Simulation summary

According to DFT-LDA, Ga2Al2PAs3 (R3m) has a mean atomic volume of 21.5 Å³ per atom.
According to PBE+D3(BJ), ordered AlP0.5As0.5 (11-20) (P3m1) (11.9 Å thick layer) has an IP of 5.48 eV.
According to r2SCAN meta-GGA, the (0001) facet of hexagonal diamond (carbon) (12.5-Å-thick slab passivated with hydrogen) has an EA of 0.43 eV.
According to r2SCAN+D3(BJ)-ATM, A-type yttrium(III) oxide (11-20) (P-3m1) (5.5 Å thick layer) has an E_surf of 1.85 J m-2. In experiments on Y2O3 (cubic, Ia-3), the mean surface energy is 1.66 J/m² (surface enthalpy).
At the DFT (PBE) level, zinc(II) oxide (10-10) (5.7 Å thick layer) shows a ⟨dNN⟩ of 1.893 Å, a separation of the film's two opposite outermost atomic planes of 3.827 Å and a min. internuclear distance of 1.871 Å.
At the optB86b-vdW level, the (001) surface of rock-salt YSe (Fm-3m) (11.4 Å film) (remark: doubtful: it includes the strain energy of another functional's geometry) shows an E_surf of 0.61 J m-2.
According to DFT (PBEsol), the (110) surface of CoCu2Ti (P4mm) (6.4 Å film) has an E_surf of 1.82 J m-2.
According to DFT (PBE), the (11-20) surface of InCu2Sb (P-6m2) (10.5 Å film) has an E_surf of 0.74 J m-2.
At the RPBE level, a Cu dopant on a Zr site in ordered Hf0.5Zr0.5O2 (P-4m2) (1 of 4 replaced) shows a M_tot per cell of 3 μ_B and a highest spin moment of any atom of 0.912 μ_B.
At the DFT-LDA level, a neutral As antisite on the Si site in Si3As4 (P-43m) (28-atom supercell) shows an average nearest-neighbor outward relaxation at the defect site of 0.125 Å and a displacement d_max of the most displaced host atom of 0.137 Å.
At the DFT (PBE) level, Cu2Zn (1 0 0) (C2/m) (15.7 Å thick layer) shows a calculated E_gap of 0.00 eV.
At the DFT (PBEsol) level, a neutral Ti vacancy in HfTiO4 (Pc) (24-atom cell) shows a calculated widest band gap in the vicinity of the Fermi level of 2.432 eV and a calculated HOMO-LUMO gap of 0.000 eV. Experiment gives HfTiO4 (orthorhombic, Pbcn) an optical gap of 3.42 eV (film, annealed, indirect allowed transition, XPS Hf:Ti 0.38:0.62, optical absorption).
At the DFT (PBEsol) level, a neutral Ge vacancy (4-fold site) in Ge2SiN4 (Imma) (28-atom cell) (remark: doubtful) shows a M_tot per cell of 0.123 μ_B and a highest spin moment of any atom of 0.010 μ_B.
According to r2SCAN meta-GGA, a 2D sheet of WSSe (P-3m1) (thickness of 3 layers) has a harmonic average of the effective mass of holes over crystal directions of 0.653 mₑ.
According to DFT (PBE), a Hg dopant on an Al site in InAlS3 (R-3) (1 of 6 replaced) (remark: doubtful: the moment doesn't fit the electron count, so bands are partly filled on this k-mesh) has a M_tot per cell of 0.751 μ_B and a highest spin moment of any atom of 0.071 μ_B.
According to DFT-LDA, the (110) surface of HgTe (F-43m) (9.4 Å film) (remark: doubtful: it includes the strain energy of another functional's geometry) has an E_surf of 0.25 J m-2.
According to rev-vdW-DF2, gallium (0001) (R-3m) (6.1 Å thick layer) (remark: doubtful) has a vacuum work function of 4.12 eV. When Ga (Cmce) is measured, the work function is 4.2 eV.
At the PBE+D3(BJ) level, a sheet of HfZrS4 (P2/m) (2 layers) shows an EA of 5.33 eV.
According to DFT (PBEsol), CuPt-ordered In0.5Ga0.5Sb (11-20) (8.9 Å thick layer) has an IP of 4.49 eV.
At the PBE+D3(BJ) level, a 2D sheet of In2Sb2S3Te3 (Cm) (1 layer thick) (remark: doubtful) shows an EA of 4.83 eV.
According to WC, PdNiSi2 (1 0 0) (P2_1) (9.1 Å thick layer) has a N(E) within ~0.2 eV of EF of 0.388 states/eV per atom.
According to r2SCAN+D3(BJ)-ATM, the (100) surface of TiAl2 (Cmmm) (7.8 Å film) has an E_surf of 2.10 J m-2.
According to HSE06@PBE, ordered Mg0.5Zn0.5O (11-20) (P3m1) (6.6 Å thick layer) has an IP of 7.21 eV.
At the DFT-LDA level, orthorhombic nickel germanide (0 1 0) (Pnma) (6.9 Å thick layer) shows a N(E) within ~0.2 eV of EF of 0.495 states/eV per atom.
At the r2SCAN meta-GGA level, manganese bismuth (10-10) (P6_3/mmc) (7.3 Å thick layer) (remark: doubtful: it includes the strain energy of another functional's geometry) shows an E_surf of 0.60 J m-2.
At the DFT (PBE) level, MgCd3Hg2Zn2Te8 (C2) shows a ΔHf of -0.43 eV per atom.
According to HSEsol, aluminum nitride has a calculated E_gap of 5.30 eV. Experiment gives it a band gap of 6.1 eV (direct).
At the PBE0@PBE level, the (11-20) surface of LiBC (P63/mmc) (4.1 Å film) shows an IP of 4.38 eV.
At the PET-OMAD-S+D3(BJ) (machine-learned potential) level, a neutral S interstitial in Zn4Se2STe (Pm) (32-atom host supercell, chemical potentials taken from the elemental phases) shows a formation enthalpy of 1.17 eV.
According to DFT (PBE), a neutral W vacancy in tungsten mononitride (P6_3mc) (N-rich case, periodic cell with 36 atoms) has a formation enthalpy of 1.64 eV.
According to PET-OMAD-S (machine-learned potential), the (001) surface of theta-Al2O3 (C2/m) (22.0 Å film) has an E_surf of 1.67 J m-2. As measured, Al2O3 (phase not stated) has a mean surface energy of 0.905 J/m² (polycrystal).
According to TPSS, a neutral Mg vacancy (next to 9 Mg and 3 Pb) in Mg5Pb (R32) (Mg-rich case, periodic cell with 24 atoms) (remark: doubtful: it includes the strain energy of another functional's geometry) has a formation enthalpy of 0.49 eV.